Calculated properties

Crystal; Symmetry; System; Theory; Calculated smallest direct gap [eV]; measured
tetragonal silica (SiO2); I4_1/amd, no. 141; -; PBE; 6.420; SiO2 (P42/mnm): optical gap 8.75 eV (single crystal, 290 K, optical absorption threshold)
monoclinic Br4MgZn; P2/m, no. 10; -; HSE06@PBE; 4.537; -
trigonal HfS4Sn; P3m1, no. 156; +2.25% [1-100]/[11-20] shear strain; GW (G₀W₀@PBE); 2.579; -
Al2TaNbO8; Cm; +1.2% biaxial strain in the (010) plane; SCAN; 4.294; -
GeBiSbSe4; -; sheet; HSE06@PBE; 0.849; -
MoTe2; -; sheet; HSE03; 1.384; -
Zn5S4Te; I-4m2; +1.5% biaxial strain in the (001) plane; LAK; 2.146; -
rhombohedral Ga2N5Sc2Y; R-3m, no. 166; -; r2SCAN; 2.047; -